Within GGA-PBEsol, TaC (P63/mmc) (started as wurtzite) is found to have a DOS within ~0.2 eV of EF of 0.412 states/eV per atom, a ⟨vF⟩ of 6.395 10⁵ m/s and a ΔE relative to the B1 phase of 228.6 meV per atom.
monoclinic Al5 Co1 Ni2 Pt2 (#12) (-0.8% uniaxial deformation along [010]) was studied in WC, where its DOS within ~0.2 eV of EF equals 0.424 states/eV per atom.
CaF2-type CoSi2 (+2.4% uniaxial deformation along [111]) was studied in r²SCAN, where its V/N equals 13 Å3/atom. When unstrained CoSi2 (Fm-3m) is measured, the volume is 12.87 Å³/atom (diffraction).
Within GLLB-SC, trigonal Al2 O6 Sc1 Y1 (#164) is found to have a hole conductivity effective mass (directional harmonic mean) of 1.530 mₑ.
Within DFT-LDA, HfSiN2O (Cc) is found to have a mean Hf-site bond distance (CN = 4) of 2.036 angstrom.
tetragonal C1 Hf1 N1 V1 (#123) was studied in MS2 (remark: doubtful), where its largest on-site spin moment equals 0.060 μB.
tetragonal N2 Sc1 Y1 (#123) was studied in r²SCAN, where its V/N equals 13 Å3/atom.
orthorhombic Al1 Co1 Cu1 (#74) was studied in r²SCAN, where its magnetic moment equals 0.4 μB per atom.
rhombohedral Al10 Co1 Ta1 (#148) (ε_biax = -2.4% in the (0001) plane) was studied in PET-MAD-S 1.6 (machine-learned potential), where its energy difference ΔE with respect to the unstrained lattice equals 11.04 meV per atom and its ⟨σ∥⟩ (tension positive) equals -5.297 GPa.
InBr (Cmcm) (at 1.5 GPa) was studied in r²SCAN, where its distance from Br to its farthest first-shell neighbor equals 3.223 angstrom and its ΔV/V0 equals -6.838 %.
Within GGA-PBE, rhombohedral Ge2 Pb1 Si1 (#160) is found to have a lattice parameter a of 4.227 angstrom, a cell length c of 21.12 angstrom, a ρ of 5.802 g/cm³, a mean nearest-neighbor separation of 2.517 angstrom, a minimum distance from Si to its nearest neighbors of 2.418 angstrom and a distance from Si to its farthest first-shell neighbor of 2.545 angstrom.
Within DFT-LDA, tetragonal Au1 In1 Se2 (#115) is found to have a V/N of 27 Å3/atom.
Y2Sc2Al3N7 (R-3m) (+3.6% biaxial strain in the (0001) plane) was studied in PET-OMat-S (machine-learned potential), where its energy difference ΔE with respect to the unstrained lattice equals 37.33 meV per atom and its ⟨σ∥⟩ (tension positive) equals 14.21 GPa.
Within r²SCAN, Y4Sb2Te3 (P-43m) (at 2 GPa) is found to have a lattice parameter a of 7.008 angstrom, a ρ of 4.737 g/cm³, a mean nearest-neighbor separation of 3.001 angstrom, a minimum distance from Sb to its nearest neighbors of 2.975 angstrom, a distance from Sb to its farthest first-shell neighbor of 3.095 angstrom and a ΔV/V0 of -7.005 %.
tetragonal Ga2 Li2 Sr1 (#139) (+3% biaxial strain in (001), no Poisson relaxation) was studied in SCAN, where its DOS within ~0.2 eV of EF equals 0.302 states/eV per atom, its energy difference ΔE with respect to the unstrained lattice equals 7.527 meV per atom and its ⟨σ∥⟩ (tension positive) equals 1.870 GPa.
Within GGA-PBE, WCrRuB2 (Pnnm) is found to have a magnetic moment of 0.1 μB per atom.